We ran DD-RSH-CAM on CF-type CaAl2O4 and found that its computed E_gap is 8.78 eV.

We ran r²SCAN+U on BaV8O21 (P-1) and found that its computed E_gap is 1.47 eV.

When NaAg2CuTe2 (C2/m) is calculated with DD-r²SCANH with spin-orbit coupling, the computed E_gap is 1.14 eV.

We ran r²SCAN+rVV10 on In31MoTe16S32 (Cm) and found that its computed E_gap is 0.91 eV.

When SrGeSe2 (Pmc21) is calculated with DD-RSH-CAM with spin-orbit coupling, the computed E_gap is 1.20 eV.

We ran r²SCAN on Ti4N5 (I4/m) and found that its computed E_gap is 0.00 eV.

We ran HSE on triclinic Ag2Mo2O7 and found that its computed E_gap is 3.44 eV. In the lab, Ag2Mo2O7 (P-1) shows a band gap of 2.63 eV (diffuse reflectance).

When Na2BaHgSb2 (Pmc21) is calculated with r²SCAN+rVV10, the computed E_gap is 0.00 eV.

We ran HSE on SrAu2SnS4 (I222) and found that its computed E_gap is 2.12 eV.

When Cu2MgSnS4 (I-4) is calculated with an optimally tuned hybrid with spin-orbit coupling, the computed E_gap is 1.62 eV. When Cu2MgSnS4 (I-4) is measured, the band gap is 1.55 eV (film, optical absorption).

We ran DD-r²SCANH with spin-orbit coupling on CdBeTe2 (I-42d) and found that its computed E_gap is 2.74 eV.

We ran B3LYP on YGa3Al8P12 (P1) and found that its computed E_gap is 2.97 eV.